{"compound": "LiPd", "space_group": "P-6m2, #187", "system": "neutral Pd vacancy, 36-atom host supercell", "method": "PBEsol", "electronic density of states near the Fermi level (within about 0.4 eV) [states/eV per atom]": 0.326}
{"compound": "hexagonal gallium telluride", "space_group": "P63/mmc, #194", "experiment": "a = 4.02, c = 16.71 Å (hexagonal, layered); GaTe (monoclinic, C2/m): density 5.44 g/cm³", "method": "PBE+D3(BJ)", "lattice parameter a [Å]": 4.072, "lattice parameter c [Å]": 16.69, "volumetric mass density [g/cc]": 5.470, "mean nearest-neighbor separation [Å]": 2.563, "average layer spacing d_avg [Å]": 8.344}
{"compound": "AsCdPd5", "space_group": "P4/mmm, #123", "method": "LAK", "electronic density of states near the Fermi level (within about 0.4 eV) [states/eV per atom]": 0.354}
{"compound": "C3GeO8", "space_group": "C2, #5", "system": "Ga incorporated on the C sublattice (site 2 of 2), sublattice concentration 1/6", "method": "LDA", "remark": "doubtful: it includes the strain energy of another functional's geometry", "energy of substitution [eV]": -0.8}
{"compound": "epsilon-FeSi", "space_group": "P213", "system": "Co substituting for Fe, 25% Co", "method": "PBE0", "remark": "doubtful: the moment doesn't fit the electron count, so bands are partly filled on this k-mesh", "calculated highest occupied to lowest unoccupied eigenvalue gap [eV]": 0.000, "net μ_spin per cell [Bohr magnetons]": 3.667, "largest local spin magnetic moment μ_spin [Bohr magnetons]": 1.565}
{"compound": "InAlAsP", "space_group": "Pmm2", "system": "neutral Al-on-As antisite, 32-atom cell, from the pure elements", "method": "PBEsol", "E_form [eV]": 3.0}
{"compound": "BeP2Si", "space_group": "R3m, #160", "system": "neutral Be vacancy, 52-atom host supercell", "method": "HSE06", "largest local spin magnetic moment μ_spin [Bohr magnetons]": 0.190}
{"compound": "Co6MoSi6", "space_group": "P6/mmm, #191", "method": "PET-OMat-S (machine-learned potential)", "average volume per atom [Å3/atom]": 12}
{"compound": "B2SiV5", "space_group": "Fmmm, #69", "system": "Nb incorporated on the vanadium sublattice (3-fold site), sublattice concentration 1/20", "method": "r²SCAN", "lattice parameter a [Å]": 8.184, "length of lattice vector b [Å]": 8.164, "lattice parameter c [Å]": 10.77, "doped-site bond distance d_avg, averaged over the 3 nearest neighbours [Å]": 2.327, "change in average atomic volume [%]": 1.559}
{"compound": "L12 Fe3Pt(111)", "space_group": "Pm-3m, #221", "system": "film thickness 8.6 Å", "method": "r²SCAN", "remark": "doubtful: it includes the strain energy of another functional's geometry", "surface energy per unit area [J/m^2]": 2.1}
{"compound": "Pt2Ga3", "space_group": "P-3m1", "system": "(0001) surface, 20.9 Å film", "method": "PBE", "work function φ [eV]": 4.3}
{"compound": "cesium lead chloride (CsPbCl3)", "space_group": "Amm2, #38", "experiment": "CsPbCl3 (Pm-3m): volume 35.22 Å³/atom (diffraction)", "method": "PET-MAD-S 1.6 (machine-learned potential)", "average volume per atom [Å3/atom]": 36}